First-principles data

## SrWO4 (I41/amd), V substituting for W, 25% V
r²SCANh results
calculated largest spacing between adjacent energy levels near the Fermi level: 3.926 eV
calculated occupied-unoccupied gap: 0.967 eV
M_tot per cell: 1 Bohr magnetons
maximum local spin moment: 0.257 Bohr magnetons

## WC-type NbN (11-20) (P-6m2), 7.3 Å thick film
PET-MAD-S 1.6 (machine-learned potential) results
E_surf: 3.31 J m⁻²

## Al2GaPAs2 (0 1 0) (Imm2), 12.0 Å thick film
SCAN results
calculated VBM–CBM gap: 1.43 eV

## CsMn2P2 (I4/mmm)
SCAN results
remark: doubtful: it includes the strain energy of another functional's geometry
E_f: -0.54 eV per atom

## strontium silver arsenide SrAgAs (P63/mmc), Cd-for-Ag substitution, 12.5% Cd-doped
DFT-PBEsol results
lattice constant a: 4.520 Å
unit-cell parameter c: 8.257 Å
mean distance between the dopant and its 3 nearest neighbours: 2.644 Å
lattice volume change on a per-atom basis: 0.873 %

## RhPtO4 (Cmmm), (010) surface, 6.4 Å film
DFT-PBEsol results
calculated VBM–CBM gap: 0.00 eV

## CdZnO2 (Cm), under +3% of biaxial strain in the (10-10) plane (on the ordered crystal's own axes)
DFT-PBE results
lattice constant a: 5.709 Å
unit-cell parameter b: 3.520 Å
unit-cell parameter c: 6.120 Å

## mercury zinc selenide HgZnSe2 (P3m1), (11-20) surface, 4.1 Å thick film
DFT-PBE results
calculated VBM–CBM gap: 2.38 eV

## PtTe2, In substituting for Pt in a sheet, 25% In
DFT (LDA) results
calculated largest spacing between adjacent energy levels near the Fermi level: 0.458 eV
calculated occupied-unoccupied gap: 0.000 eV

## Pt2SSe2Te (Pm), P-for-Se substitution (site 1 of 2), 1 in every 8 substituted
PBE+D3(BJ) results
ΔE_sub: 0.37 eV

## Pd2GaSb, (100) film, about 7 Å thick (on the ordered crystal's own axes), with Pb for the outermost Sb
DFT-PBE results
work function: 3.96 eV

## TiGe2O6 (0 0 1) (C2), 11.6 Å thick film
DFT-HSE06 results
calculated VBM–CBM gap: 5.33 eV

## magnesium cadmium tin oxide MgCdSn2O6 (R3), Bi-for-Sn substitution (site 1 of 2), 1 in every 8 substituted
PW91 results
calculated largest spacing between adjacent energy levels near the Fermi level: 0.810 eV
calculated occupied-unoccupied gap: 0.000 eV

## HfSiC2 (R3m), neutral missing Hf atom, 28-atom simulation cell, with respect to the elemental phases
PET-OMat-S (machine-learned potential) results
defect formation energy: 6.56 eV

## zincblende TiC (F-43m), N-for-C substitution, 25% N-doped
DFT (LDA) results
remark: doubtful
M_tot per cell: 0.000 Bohr magnetons
maximum local spin moment: 0.000 Bohr magnetons

## 1T-PtSSe
DFT-PBEsol results
mean carrier speed at the Fermi energy: 4.145 10⁵ m/s

## KH2N (1 0 0) (P42/ncm), 12.4 Å thick film
DFT-r2SCAN results
calculated smallest valence-to-conduction band gap at the same k-point: 2.535 eV

## hafnium zirconium nitride Hf3ZrN4 (Cmmm), neutral missing Hf atom (site 1 of 2), 32-atom simulation cell, with respect to the elemental phases
MACE-MPA-0 (machine-learned potential) results
defect formation energy: 2.21 eV

## ScBiAl2O6 (R3)
WC results
conduction-band effective mass: 0.54 mₑ

## Ti2Cr2AgCuS8 (Imm2)
BLYP results
maximum local spin moment: 2.746 Bohr magnetons

## Ga2NP (P3m1), Si-for-Ga substitution (next to 1 N), 25% Si-doped
LDA+SOC results
remark: doubtful
DOS within ~0.4 eV of E_F: 0.193 states/eV per atom

## 4H-SnS2 (P63mc), freestanding sheet, 3-layer slab
PBEsol+D3(BJ) results
remark: doubtful
conduction band minimum below the vacuum level: 5.46 eV
expt.: SnS2 (P-3m1): electron affinity 4.16 eV (single crystal, 300 K, slight surface contamination, possible band bending, XPS and IPES)

## SiGe (P-3m1), neutral Si-on-Ge antisite, 36-atom cell
DFT-PBE results
average outward displacement of the defect's nearest neighbors: -0.043 Å
maximum host-atom displacement: 0.047 Å

## Mg3HgS3Se (11-20) (P3m1), 10.3 Å thick film
DFT-PBE results
mean nearest-neighbor separation: 2.453 Å
film thickness measured between the outermost atomic centers: 8.740 Å
shortest interatomic distance: 2.365 Å

## HfSnO4 (Cmmm), neutral Hf vacancy, 24-atom cell
DFT-PBE results
M_tot per cell: 3.967 Bohr magnetons
maximum local spin moment: 0.645 Bohr magnetons

## SnSi5C6 (P3m1), Sb-for-Sn substitution, 1 in every 4 substituted
DFT-PBEsol results
ΔE_sub: 1.31 eV

## B3 MgSe (1 1 0), 12.6 Å thick film
DFT-PBEsol results
E_surf: 0.50 J m⁻²

## titanium vanadium silicide TiVSi4 (F222)
DFT-PBEsol results
volume: 13.1 Å^3/atom

## Ni-In compound Ni2In3 (P-3m1)
DFT-PBE results
volume: 18.3 Å^3/atom
expt.: volume 17.65 Å³/atom (diffraction)

## rhombohedral Al4C3 (R-3m)
PBE+D3(BJ) results
remark: doubtful: it includes the strain energy of another functional's geometry
E_f: -0.14 eV per atom
expt.: formation enthalpy -215 kJ/mol (298 K)

## tungsten molybdenum sulfide WMoS4 (C2/m), freestanding sheet, 1-layer
HSE06@PBE results
conduction band minimum below the vacuum level: 3.61 eV

## SnSiGe2 (R3m)
DFT-PBEsol results
volume: 24.8 Å^3/atom